First-principles data

## tetragonal LaYTi2O6 (P4/mmm, #123)
PET-OMat-S (machine-learned potential) results
volume per atom: 12.1 Å³ per atom

## tetragonal CaAu2Si2 (I4/mmm, #139), pressurized to 6 GPa
DFT-PBEsol results
volume per atom: 17.6 Å³ per atom
lab value: CaAu2Si2 (I4/mmm) at ambient pressure: volume = 18.70 Å³/atom (diffraction)

## rhombohedral ordered Cd0.5Zn0.5S (R-3m, #166)
SevenNet-0 (machine-learned potential) results
volume per atom: 18.7 Å³ per atom

## CdI2-type MgI2, biaxial ε_∥ = +1%, (0001) plane
DFT (LDA) results
volume per atom: 31.8 Å³ per atom
lab value: unstrained MgI2 (P-3m1): volume = 34.18 Å³/atom (150 K, diffraction)